Computed values

When BN (hexagonal (layered), P63/mmc) is measured, the smallest direct gap is 6.42 eV (film, 300 K, photocurrent excitation spectroscopy). The (110) face of c-BN (6.4 Å thin film) was studied in HSE06@PBE, where its theoretical lowest direct bandgap equals 4.082 eV. A sheet of ZnGa$_2$S$_4$ (zinc gallium sulfide) (#166) (1L) was studied in LDA, where its theoretical lowest direct bandgap equals 1.055 eV. Experimentally, bulk SiO2 (P42/mnm) has an optical gap of 8.75 eV (single crystal, 290 K, optical absorption threshold). The (010) face of SiO$_2$ (#33) (7.1 Å thin film) was studied in PBEsol, where its theoretical lowest direct bandgap equals 3.670 eV. The (11-20) face of AlHfN$_2$F (#187) (6.6 Å thin film) was studied in PBE, where its theoretical lowest direct bandgap equals 0.244 eV. The (11-20) face of ordered KCl$_{0.5}$Br$_{0.5}$ (#166) (4.5 Å thin film) was studied in HSE06@PBE, where its theoretical lowest direct bandgap equals 5.385 eV. Experiment gives bulk InGaO3 (β-Ga2O3 type, C2/m) a band gap of 3.3 eV (approximate). The (0001) face of InGaO$_3$ (indium gallium oxide) (#148) (4.7 Å thin film) was studied in PBE, where its theoretical lowest direct bandgap equals 1.504 eV. A sheet of SbAsO$_4$ (#11) (1L) was studied in PBEsol+D3(BJ), where its theoretical lowest direct bandgap equals 3.820 eV. Within HSE06@PBE, ordered MoS$_{0.5}$Se$_{1.5}$ (#11) is found to have a theoretical lowest direct bandgap of 1.563 eV. Within PBE+rVV10L, Bi2Sb2Se3Te3 (Pm) is found to have a theoretical lowest direct bandgap of 0.192 eV. Within PBEsol0, ordered Cd$_{0.5}$Zn$_{0.5}$O (#156) is found to have a theoretical lowest direct bandgap of 2.081 eV. As measured, AgGaS2 (I-42d) has a band gap of 2.76 eV (298 K). Within HSE06@PBE, chalcopyrite AgGaS$_2$ is found to have a theoretical lowest direct bandgap of 2.136 eV. Within HSE06, the (010) surface of MgCd3O4 (Amm2) (8.6 Å film) is found to have a theoretical lowest direct bandgap of 1.935 eV. zinc-blende SnC (F-43m) was studied in LDA, where its theoretical lowest direct bandgap equals 0.757 eV. The (010) face of ordered CdS$_{0.5}$Se$_{0.25}$Te$_{0.25}$ (#8) (6.4 Å thin film) was studied in HSE06@PBE, where its theoretical lowest direct bandgap equals 2.483 eV. The (10-11) face of Hf$_2$P$_2$S (#164) (6.2 Å thin film) was studied in HSE06@PBE, where its theoretical lowest direct bandgap equals 1.239 eV. Within PBE, the (100) surface of Mg5ZnO6 (C2/m) (13.6 Å film) is found to have a theoretical lowest direct bandgap of 1.683 eV. Measurements on bulk SnTe (rock salt, Fm-3m) find a band gap of 0.18 eV. Within HSE03, the (001) surface of rock-salt SnTe (Fm-3m) (18.9 Å film) (remark: doubtful: the step to a band edge, which was taken from another method's bands, may not hold here) is found to have a theoretical lowest direct bandgap of 0.393 eV. The (11-20) face of ordered AlP$_{0.5}$As$_{0.5}$ (#160) (5.9 Å thin film) was studied in PBEsol, where its theoretical lowest direct bandgap equals 0.262 eV. Within HSE06@PBE, the (11-20) face of Li$_2$NbBiO$_6$ (lithium niobium bismuth oxide) (#148) (7.9 Å thin film) is found to have a theoretical lowest direct bandgap of 2.423 eV. In experiments on GaTe0.5Se0.5 (alloy, monoclinic, C2/m), the band gap is 1.8 eV (nanostructure, photoluminescence). A sheet of ordered GaTe$_{0.5}$Se$_{0.5}$ (#160) (2 layers thick) was studied in GLLB-SC, where its theoretical lowest direct bandgap equals 1.624 eV. The (11-20) surface of MgZnSSe (P3m1) (10.1 Å film) was studied in r²SCAN, where its theoretical lowest direct bandgap equals 3.081 eV. The (100) face of In$_2$GaAs$_3$ (indium gallium arsenide) (#44) (4.3 Å thin film) was studied in PBE, where its theoretical lowest direct bandgap equals 1.614 eV. The (11-20) face of NaLuS$_2$ (sodium lutetium sulfide) (#166) (5.7 Å thin film) was studied in PBE+D3, where its theoretical lowest direct bandgap equals 1.673 eV. Measurements on GaP0.25As0.75 (alloy, F-43m) find a band gap of 1.72 eV (film, photoluminescence). Within HSE03, the (11-20) face of ordered GaP$_{0.25}$As$_{0.75}$ (#160) (10.1 Å thin film) is found to have a theoretical lowest direct bandgap of 1.508 eV.